How well do first-principles methods describe TaN (P6/mmm)?

Density
- measured: 14.34 g/cm³ (B35 type)
- calculated, r²SCAN: 14.07 g/cm³
- calculated, PBE: 13.86 g/cm³

Formation energy
- measured: -59 kcal/mol, or -1.28 eV/atom (formation enthalpy, B35 type, 298 K)
- calculated, r²SCAN: -0.88 eV/atom
- calculated, PBE: -0.715 eV/atom

Volume
- measured: 11.31 Å³/atom (diffraction)
- measured: 11.28 Å³/atom (diffraction)
- calculated, PBE: 11.68 Å³/atom
- calculated, r²SCAN: 11.51 Å³/atom